DFT results

| Compound | Space group | Case | Theory | Remark | Result | measured |
|---|---|---|---|---|---|---|
| cubic zirconium(IV) carbide | - | +2.4% (110) biaxial strain, out-of-plane dimension fixed | r²SCAN | - | DOS within ~0.2 eV of E_F 0.135 states/eV per atom; strain energy 25.42 meV per atom; ⟨σ_∥⟩ (tension positive) 12.39 GPa | - |
| Co3NiSi8 | C2/m | +1% biaxial strain in the (001) plane | PBEsol | - | a 12.61 angstrom; length of lattice vector b 3.802 angstrom; cell parameter along the c axis 6.465 angstrom; ρ 5.018 g cm⁻³; average nearest-neighbor distance 2.300 angstrom; shortest Si nearest-neighbour distance 2.290 angstrom | - |
| LaRu2P2 | I4/mmm | -1.2% biaxial strain in the (110) plane | PBE | - | DOS within ~0.2 eV of E_F 0.521 states/eV per atom; strain energy 4.625 meV per atom; ⟨σ_∥⟩ (tension positive) -3.311 GPa | - |
| rock-salt LaS | Fm-3m | at 3 GPa | PET-OMat-S (machine-learned potential) | - | V/N 24.5 Å3/atom | LaS (Fm-3m) at ambient pressure: volume 24.24 Å³/atom (diffraction) |
| MnZn₅O₆ | P3m1, No. 156 | - | rigid-ion Morse (force field) | - | C44 36.17 GPa; Poisson's ratio (Voigt–Reuss–Hill average) 0.385; speed of sound (longitudinal, polycrystalline) 5.742 km s⁻¹; polycrystalline transverse sound velocity 2.480 km s⁻¹; Θ_D (elastic) 364.6 K | - |
| wurtzite SnC | P63mc | +1.5% biaxial strain in the (0001) plane, other dimensions held | PBEsol | - | hole eff. mass (directional harmonic avg.) 0.198 mₑ; strain energy 7.556 meV per atom; ⟨σ_∥⟩ (tension positive) 4.872 GPa | - |
| CuGaTi2O6 | R3 | +1.6% uniaxial strain along [1-100], other dimensions held | PBE | doubtful | hole eff. mass (directional harmonic avg.) 4.667 mₑ | - |
| LaPd5 | P6/mmm | on the lattice of LaNi5 | PBE | - | DOS within ~0.2 eV of E_F 0.613 states/eV per atom | - |
| ordered In₀.₂₅Al₀.₇₅Sb | Pmm2, No. 25 | using the GaAl₃Sb₄ cell parameters | r²SCAN | - | theoretical band gap E_g 0.00 eV | - |
| Zr₃VC₄ | Pm3̄m, No. 221 | using the Zr₃TaC₄ cell parameters | PW91 | - | DOS within ~0.2 eV of E_F 0.365 states/eV per atom; max. atomic spin moment m_s 0.000 μB | - |
| BaSr₂Hf₃O₉ | P3̄m1, No. 164 | - | SevenNet-0 (machine-learned potential) | - | C44 104.2 GPa; Poisson's ratio (Voigt–Reuss–Hill average) 0.261; speed of sound (longitudinal, polycrystalline) 6.183 km s⁻¹; polycrystalline transverse sound velocity 3.518 km s⁻¹; Θ_D (elastic) 478.4 K | - |
| zinc tin nitride | P3m1, No. 156 | - | PBE | - | V/N 14.1 Å3/atom | - |